Calculated properties

Task: estimate the PBEsol result for Nb3Au2 (I4/mmm) (-2.4% biaxial strain in the (001) plane).
Answer: volume 16.9 Å³ per atom
Experiment gives unstrained Nb3Au2 (I4/mmm) a volume of 17.34 Å³/atom (diffraction).

Task: estimate the HSE06 result for HgCd3Sb4As4 (#160).
Answer: volume 25.6 Å³ per atom

Task: estimate the PBEsol result for MgRh2NiC (P4/mmm).
Answer: volume 12.2 Å³ per atom

Task: estimate the HSEsol result for ZrPtO4 (I41md).
Answer: volume 11.5 Å³ per atom

Q: What does PBEsol give for GaAl2Zr6N3 (#12)?
A: The volume is 16.0 Å³ per atom.

Q: What does rVV10 give for MoW3Se4Te4 (#25)?
A: The volume is 24.2 Å³ per atom.

Q: What does r2SCAN0 give for TiAg2S3 (#9)?
A: The volume is 22.8 Å³ per atom.

Q: What does r2SCAN+rVV10 give for Zn3Ni3Si (#166)?
A: The volume is 12.4 Å³ per atom.

Q: What does HISS+SOC give for Re3Si4 (#139)?
A: The volume is 12.7 Å³ per atom.

Q: What does PBEsol give for Cu4Y4O4SSe3 (#99)?
A: The volume is 15.5 Å³ per atom.

Task: estimate the HSE06 result for CdRu2Al3 (P4/mmm).
Answer: volume 15.0 Å³ per atom

Q: What does HSE06 give for PtSrAs2 (#10)?
A: The volume is 23.7 Å³ per atom.

Q: What does PBEsol give for Zn4AgLiAu6 (#139)?
A: The volume is 15.5 Å³ per atom.

Q: What does r2SCAN give for RuMo (#221) (remark: doubtful)?
A: The volume is 15.0 Å³ per atom.

Task: estimate the PBEsol result for CuNbHf (#129).
Answer: volume 16.7 Å³ per atom

Task: estimate the r2SCAN result for Zn3MgCd2S6 (#1).
Answer: volume 21.9 Å³ per atom